First-principles data

InCrFBrCl (space group Pmmm) (1 + 1 superlattice) was studied in GGA-PBEsol, where its polycrystalline longitudinal sound velocity equals 4.092 km/s, its isotropic aggregate VS equals 2.143 km/s and its θD from the mean sound velocity equals 257.9 K.
rock-salt lead monoselenide (space group Fm-3m) was studied in r²SCAN, where its polycrystalline longitudinal sound velocity equals 3.362 km/s, its isotropic aggregate VS equals 1.914 km/s and its θD from the mean sound velocity equals 205.0 K. Experimentally, PbSe (Fm-3m) has a longitudinal speed of sound of 3220 m/s, or 3.22 km/s (NaCl type), a transverse speed of sound of 1750 m/s (300 K, ultrasonic pulse-echo) and a Debye temperature of 138 K (200 K, calorimetric).
YNi4In (space group F-43m) was studied in PET-OMat-S (machine-learned potential), where its polycrystalline longitudinal sound velocity equals 4.953 km/s, its isotropic aggregate VS equals 2.592 km/s and its θD from the mean sound velocity equals 353.9 K.
cubic dimagnesium silicide was studied in PET-OMat-S (machine-learned potential), where its polycrystalline longitudinal sound velocity equals 7.870 km/s, its isotropic aggregate VS equals 4.818 km/s and its θD from the mean sound velocity equals 569.5 K. Measurements on it find a Debye temperature of 578 K (from elastic constants, from measured elastic constants).